Calculated properties

Crystal & Symmetry & Case & Functional & Remark & Result & measured \\
\hline
Ni5Mo & P-62m, No. 189 & - & vdW-DF-cx & - & energy of formation -0.06 eV per atom & - \\
ordered Cd0.25Zn0.75O & R3m, No. 160 & - & HSE06 & - & computed band gap 1.67 eV & Cd0.25Zn0.75O (alloy, P63mc): band gap 2.46 eV (film, near-band-edge luminescence) \\
InGa2AlAs4 & Pmm2 & - & PBEsol & - & volume 24.0 Å³ per atom & - \\
B3N2P & Imm2 & +3.6% biaxial strain in the (100) plane & MACE-MPA-0 (machine-learned potential) & doubtful: it relaxed to a cell whose proportions differ from the given one's by over 8% & energy relative to the unstrained cell 34.20 meV/atom; mean in-plane stress, positive in tension 18.98 GPa & - \\
InGaAl4N3P3 & Cm & -3% uniaxial strain along [100] & r2SCAN & - & lattice constant a 17.98 Å; lattice constant b 3.591 Å; lattice constant c 5.790 Å; density 3.796 g/cm³; mean distance to the nearest neighbour 2.041 Å; shortest distance from In to its first shell of neighbours 2.184 Å & - \\
Al2GaBAs4 & P3m1, No. 156 & - & r2SCAN-L & - & energy of formation -0.26 eV per atom & - \\
Hg2GeSiAs4 & I-4 & +1% uniaxial strain along [001] & PBEsol+D3 & - & energy relative to the unstrained cell 0.323 meV/atom; uniaxial stress, positive in tension 0.471 GPa & - \\
LaSO & I4/mmm, No. 139 & - & HSE06 & - & computed smallest direct gap 3.124 eV & - \\
RbZnLuBr6 & P312 & - & r2SCAN & - & lowest optical phonon at the zone centre (negative if imaginary) 39.43 cm⁻¹; mean electronic relative permittivity 2.972; long-wavelength refractive index (mean over directions) 1.724; birefringence (extraordinary less ordinary index) -0.144 & - \\
PbSrTe2 & R-3m, No. 166 & - & WC & doubtful: it includes the strain energy of another functional's geometry & energy of formation -1.02 eV per atom & - \\
PtAg2F6 & R-3, No. 148 & +2.25% shear strain between [1-100] and [0001] & HSE06 & doubtful: it relaxed to a cell whose proportions differ from the given one's by over 8% & computed smallest direct gap 4.429 eV; energy relative to the unstrained cell -1.017 meV/atom; shear stress -0.109 GPa & - \\
ordered Au2Te0.5Se2.5 & I4/m, No. 87 & on the lattice of Ag4TeSe5 & WC & - & density of states within about 0.2 eV of the Fermi level 0.429 states/eV per atom & - \\
BaNiZnCl6 & P312 & - & PBEsol & - & volume 25.0 Å³ per atom & - \\
Sn2Sb2Se5 & Cm & - & PBEsol+D3(BJ) & - & volume 26.0 Å³ per atom & - \\
Bi5Sn2Hf4Sb & Fmm2, No. 42 & - & BEEF-vdW & - & volume 26.3 Å³ per atom & - \\
Al2SrS4 & I422, No. 97 & +0.8% biaxial strain in the (110) plane & PBEsol & - & computed band gap 3.62 eV & - \\
ThNF & R-3m & +2.25% biaxial strain in the (0001) plane & optPBE-vdW & - & volume 16.4 Å³ per atom & - \\
ZnNi2Sc2 & Immm, No. 71 & - & MACE-MPA-0 (machine-learned potential) & - & shear modulus (Hill average) 33.88 GPa; Young's modulus (Hill average) 90.85 GPa; Poisson's ratio (Hill average) 0.341; longitudinal speed of sound in a polycrystal 4.993 km/s; transverse speed of sound in a polycrystal 2.455 km/s; elastic Debye temperature 325.0 K & - \\
4H-SiC & - & started as P63mc & PBEsol & - & shear modulus (Hill average) 186.0 GPa; Young's modulus (Hill average) 436.1 GPa; elastic constant C11 496.8 GPa; elastic constant C12 113.5 GPa; elastic constant C13 57.29 GPa & Young's modulus 480 GPa (4H, single crystal, 298 K, p-type layer, doubly-clamped beams, resonant beam frequency), C11 502 GPa (hexagonal (4H, 6H), single crystal, one value given for both 4H and 6H), C12 95 GPa (hexagonal (4H, 6H), single crystal, one value given for both 4H and 6H), C13 52 GPa (4H, 300 K); SiC (phase not stated): shear modulus 170 GPa (ceramic, sintered plate, average of nine points, ultrasonic pulse-echo) \\
Sc4Ba4AsP3 & I4mm, No. 107 & - & HISS & - & density of states within about 0.4 eV of the Fermi level 0.468 states/eV per atom; energy of mixing from BaScAs and BaScP in the P4/nmm structure 1.622 meV/atom & - \\
Mg2HgZnTe3S & Cm & - & PBEsol+U & - & mean electron mass 0.12 electron masses & - \\
hexagonal La2O3 & P-3m1 & +3.6% shear strain between [0001] and [11-20] & PBEsol & without LO-TO splitting & top optical phonon 441 cm⁻¹ & unstrained La2O3 (P-3m1): highest zone-centre phonon 408 cm⁻¹ (single crystal, Raman spectroscopy) \\
HgCd3STe3 & P3m1, No. 156 & -1.5% uniaxial strain along [11-20] & SOGGA11-X & - & computed smallest direct gap 2.054 eV; energy relative to the unstrained cell 1.119 meV/atom; uniaxial stress, positive in tension -0.707 GPa & - \\
zinc-blende BeSe & F-43m, No. 216 & -1.2% biaxial strain in the (111) plane & evGW0@r2SCAN & - & computed band gap 4.01 eV & unstrained BeSe (F-43m): band gap 4.0 eV \\